First-principles data

[hybrid DFT (HSE06)] YMn2Ga2 (I4/mmm) (remark: not the ground state): density of states within about 0.2 eV of the Fermi level = 0.520 states/eV per atom, spin polarisation near the Fermi level = -7.35 %, elastic constant C11 = 56.90 GPa, elastic constant C12 = 88.84 GPa, elastic constant C13 = 60.33 GPa, elastic constant C33 = 118.9 GPa
[optB86b-vdW] Pd7Cd (Fm-3m), under uniaxial strain of +2.4% in the [110] direction: density of states within about 0.2 eV of the Fermi level = 1.458 states/eV per atom
[OFR2] PdPt2Bi2 (R-3m), biaxially strained by -1% in the (0001) plane: density of states within about 0.2 eV of the Fermi level = 0.414 states/eV per atom, energy relative to the unstrained cell = 2.124 meV/atom, mean in-plane stress, positive in tension = -1.688 GPa
[hybrid DFT (HSE06)] Ca2Au2CoNiP4 (C222): density of states within about 0.2 eV of the Fermi level = 0.141 states/eV per atom, spin polarisation near the Fermi level = 18.10 %, largest spin moment on one atom = 1.871 μB
[SOGGA] TaZr2 (P6/mmm): density of states within about 0.2 eV of the Fermi level = 1.234 states/eV per atom, mean Fermi velocity = 3.321 10⁵ m/s, shear modulus (Hill average) = 40.39 GPa, Young's modulus (Hill average) = 110.0 GPa, elastic constant C11 = 194.2 GPa, elastic constant C12 = 125.5 GPa
[OFR2] SiZrCN (R3m): density of states within about 0.2 eV of the Fermi level = 0.292 states/eV per atom, mean Fermi velocity = 5.817 10⁵ m/s
[rev-vdW-DF2] Hf2ZnN (P63/mmc), at 3 GPa: density of states within about 0.2 eV of the Fermi level = 0.388 states/eV per atom
[r2SCAN+SOC] NbW2Mo3 (Amm2): density of states within about 0.2 eV of the Fermi level = 0.444 states/eV per atom
[rev-vdW-DF2] IrAl3 (P2/c): density of states within about 0.2 eV of the Fermi level = 0.287 states/eV per atom
[r2SCAN+SOC] VNi2Ga (Fm-3m): density of states within about 0.2 eV of the Fermi level = 0.767 states/eV per atom
[vdW-DF2] MoAs2 (C2/m), at 20 GPa: density of states within about 0.2 eV of the Fermi level = 0.294 states/eV per atom
[DFT-PBEsol] Ir6SiGe (I-42m), under uniaxial strain of +2.25% in the [001] direction: density of states within about 0.2 eV of the Fermi level = 0.550 states/eV per atom, energy relative to the unstrained cell = 7.983 meV/atom, uniaxial stress, positive in tension = 8.119 GPa
[DFT (r2SCAN)] Ta2WV (P4/mmm): density of states within about 0.2 eV of the Fermi level = 1.202 states/eV per atom, mean Fermi velocity = 4.917 10⁵ m/s, Drude plasma energy (mean over directions) = 7.554 eV, Drude plasma energy (in the basal plane) = 7.560 eV, Drude plasma energy (along c) = 7.541 eV, resistivity times mean free path, ρλ (mean over directions) = 5.101 10⁻¹⁶ Ω m²
[DFT-PBEsol] Ti2GaN (R-3m), at 20 GPa: density of states within about 0.2 eV of the Fermi level = 0.340 states/eV per atom, mean Fermi velocity = 3.903 10⁵ m/s
[AM05] V3Mo2 (R-3m): density of states within about 0.2 eV of the Fermi level = 0.869 states/eV per atom
[optB86b-vdW] Sn3SiGe4 (Cm): density of states within about 0.2 eV of the Fermi level = 0.106 states/eV per atom
[DFT (LDA)] Ti2V2Ir (I4/mmm): density of states within about 0.2 eV of the Fermi level = 0.956 states/eV per atom
[DFT (r2SCAN)] Ti2WRu (Fm-3m): density of states within about 0.2 eV of the Fermi level = 0.920 states/eV per atom, mean Fermi velocity = 4.901 10⁵ m/s, Drude plasma energy (mean over directions) = 7.085 eV, resistivity times mean free path, ρλ (mean over directions) = 6.349 10⁻¹⁶ Ω m²
[r2SCAN+SOC] CdPtSn2O6 (Cmmm), +1.5% uniaxial strain along [001], other dimensions held: density of states within about 0.2 eV of the Fermi level = 0.070 states/eV per atom
[hybrid DFT (HSE06)] HgSn3Te3Se (Amm2), with the lattice vectors of PbSn3Te3Se: density of states within about 0.2 eV of the Fermi level = 0.025 states/eV per atom
[DFT (r2SCAN)] B20 MnGe: density of states within about 0.2 eV of the Fermi level = 0.491 states/eV per atom, spin polarisation near the Fermi level = -15.39 %, largest spin moment on one atom = 2.853 μB [experiment: ordered moment 1.83 μB (B20 cubic, for Mn, 10 K, neutron powder diffraction)]
[r2SCAN+SOC] Ti4C2PS (P-6m2): density of states within about 0.2 eV of the Fermi level = 0.416 states/eV per atom
[optB88-vdW] CaLa2Ir (R-3m): density of states within about 0.2 eV of the Fermi level = 1.036 states/eV per atom, mean Fermi velocity = 2.879 10⁵ m/s
[AM05] Ti2AgAl3 (Cmmm), biaxially strained by -1.5% in the (010) plane: density of states within about 0.2 eV of the Fermi level = 0.494 states/eV per atom
[DFT (r2SCAN)] Zr4ZnInN2 (P-6m2): density of states within about 0.2 eV of the Fermi level = 0.343 states/eV per atom
[SCAN] Ta2AlB (P63/mmc): density of states within about 0.2 eV of the Fermi level = 0.236 states/eV per atom
[hybrid DFT (HSE06)] NiAu4Ag (P4/mmm), applied [100]–[001] shear of +4.5%: density of states within about 0.2 eV of the Fermi level = 0.316 states/eV per atom, energy relative to the unstrained cell = 3.750 meV/atom, shear stress = 2.038 GPa
[r2SCAN+rVV10] LuMnNO (P4/mmm) (remark: not the ground state): density of states within about 0.2 eV of the Fermi level = 0.116 states/eV per atom, spin polarisation near the Fermi level = 30.36 %, largest spin moment on one atom = 4.289 μB
[DFT (r2SCAN)] VMn3Ga2C2 (P3m1): density of states within about 0.2 eV of the Fermi level = 0.352 states/eV per atom, spin polarisation near the Fermi level = -37.29 %, largest spin moment on one atom = 2.684 μB
[optB86b-vdW+SOC] Mn2PtGe (P4/mmm): density of states within about 0.2 eV of the Fermi level = 0.836 states/eV per atom, largest spin moment on one atom = 3.039 μB, largest orbital moment on one atom, in size = 0.040 μB
[mBEEF] In2B3As3Sb2 (Imm2), at 16 GPa: density of states within about 0.2 eV of the Fermi level = 0.332 states/eV per atom
[DFT-PBEsol] Mg3Cu2In (P4/mmm), biaxially strained by -1.5% in the (001) plane: density of states within about 0.2 eV of the Fermi level = 0.294 states/eV per atom